First-principles data

compound; space group; case; functional; result; observed
SnAg2MgTe4; I-4, No. 82; -; GGA-PBEsol; "minimum optical phonon frequency ω_min at the Γ point (imaginary modes negative) 27.77 cm^-1; mean phonon thermal conductivity κph at a temperature of 300 K 1.525 W m⁻¹ K⁻¹; phonon thermal conductivity perpendicular to the c-axis at 300 K 1.536 W m⁻¹ K⁻¹; lattice thermal conductivity parallel to c (300 K) 1.503 W m⁻¹ K⁻¹; mean κ_lat of the monoisotopic crystal at T = 300 K 1.532 W m⁻¹ K⁻¹"; -
K2FrF3; P-3m1, No. 164; +1.2% uniaxial strain along [0001]; LAK; calculated smallest direct gap 5.915 eV; -
Cd3Mg3Se2Te4; P3m1, No. 156; +1% biaxial strain in the (0001) plane; evGW@r2SCAN; calculated smallest direct gap 2.297 eV; -
ordered InP0.6As0.4; C2, No. 5; -; r²SCAN; mh* (harmonic average over directions) 0.113 mₑ; -
La2CaSe3; P-3m1, No. 164; -; HSE; "N(E) within ~0.2 eV of EF 0.271 states/eV per atom; Voigt–Reuss–Hill shear modulus 34.47 GPa; Hill Young's modulus EH 87.44 GPa; elastic stiffness c11 105.2 GPa; elastic stiffness c12 37.50 GPa; elastic stiffness c13 46.64 GPa"; -
Mg2Ge2PSb3; C2; -; GGA-PBEsol; B0 48 GPa; -
ordered Sr0.5Ca0.5Br2; Cmmm, No. 65; -; r2SCAN+SOC; calculated Eg 5.05 eV; -
Mg4Se3O; P-43m; -; r2SCAN0; calculated Eg 3.00 eV; -
CaSrSi; F-43m, No. 216; -; HSE; V/N 33.9 Å³/atom; CaSrSi (Pnma): volume = 30.63 Å³/atom (diffraction)
AlTlHgSeTe3; P1, No. 1; -; DFT-LDA; formation energy -0.28 eV/atom; -
YSbO3; R3m, No. 160; -; GGA-PBEsol; V/N 17.5 Å³/atom; -
Hg3Cd3S2Se4; P3m1, No. 156; -; MS-B86bl; formation energy -0.35 eV/atom; -
ordered MgSe0.5Te0.5; I-42d, No. 122; at 3 GPa; r²SCAN; relative volume variation -5.886 %; -
L12 NbCo3; Pm-3m; -; r²SCAN; V/N 11.7 Å³/atom; -
gamma-H4NBr; -; -; PET-OMAD-S+D3(BJ) (machine-learned potential); V/N 10.3 Å³/atom; volume = 11.70 Å³/atom (diffraction)
ThCr2Si2-type Ir2GdSi2; -; +2% biaxial strain in the (001) plane; GGA-PBEsol; out-of-plane strain normal to (001) -1.269 %; -